Simulation summary

compound & symmetry & system & theory & remark & result & observed \\
\hline
FeNiB2 & Pmn21 & -2.4% biaxial strain in the (001) plane & PET-MAD-S 1.6 (machine-learned potential) & - & strain energy Es 12.79 meV/atom; average in-plane stress (tensile positive) -11.37 GPa & - \\
zinc-blende GaBi & F-43m & +0.8% uniaxial strain parallel to [001] & r2SCAN & - & strain energy Es 0.265 meV/atom; uniaxial stress (tension positive) 0.338 GPa & - \\
Sn3SiC2 & P3m1 & - & rev-vdW-DF2 & - & volume per atom 19.1 Å³/atom & - \\
Ta3Hf4VSi8 & Pmm2 & - & r2SCAN+D3(BJ) & - & formation energy from the elements -0.37 eV per atom & - \\
TiAl3 & C2/m & - & PET-OMat-S (machine-learned potential) & - & formation energy from the elements -0.16 eV per atom & TiAl3 (I4/mmm): formation enthalpy -34 kcal/mol \\
ScIn2GaN4 & P3m1 & (0001) in-plane biaxial strain of +1.2% & PBE & - & volume per atom 14.9 Å³/atom & - \\
CsLaZr2O6 & Amm2 & -1% uniaxial strain parallel to [010] & SevenNet-l3i5 (machine-learned potential) & - & strain energy Es 0.932 meV/atom; uniaxial stress (tension positive) -1.956 GPa & - \\
Ag3Cu3Sn2 & Pm & +1% uniaxial strain parallel to [001] & PBE & - & unit cell dimension a 5.059 angstrom; unit-cell parameter b 4.607 angstrom; lattice parameter c 5.885 angstrom; D_calc 9.103 g/cm^3; average nearest-neighbor distance 2.794 angstrom; shortest Ag nearest-neighbour distance 2.742 angstrom & - \\
CoNiGeSi & Pmm2 & +0.8% uniaxial strain parallel to [001] & PBE & doubtful: it relaxed to a cell whose proportions differ from the given one's by over 8% & volume per atom 12.4 Å³/atom & - \\
LaYRu4Sb4 & C2/m & -0.75% uniaxial strain parallel to [001] & PBE & - & longest Ru–X distance (X = first-shell neighbor) 2.594 angstrom; average transverse strain 0.276 % & - \\
CdZn3O4 & Cm & +1% uniaxial strain parallel to [100] & GLLB-SC & - & directionally averaged hole effective mass (harmonic mean) 0.591 m_0 & - \\
alpha-Ti & - & - & PET-OMAD-S (machine-learned potential) & - & Voigt–Reuss–Hill shear modulus 47.73 GPa; isotropic Young's modulus in the Voigt–Reuss–Hill (VRH) scheme 124.9 GPa; elastic tensor component C11 174.6 GPa; elastic tensor component C12 79.09 GPa; elastic tensor component C13 68.98 GPa; elastic tensor component C33 195.8 GPa & shear modulus 45 GPa, Young's modulus 110 GPa (hcp), C11 162.4 GPa (hcp, single crystal, 298 K), C12 90 GPa (experimental value quoted from Landolt-Börnstein), C13 69 GPa (α, hexagonal close-packed, single crystal, 298 K, adiabatic), C33 180.7 GPa (single crystal, 300 K) \\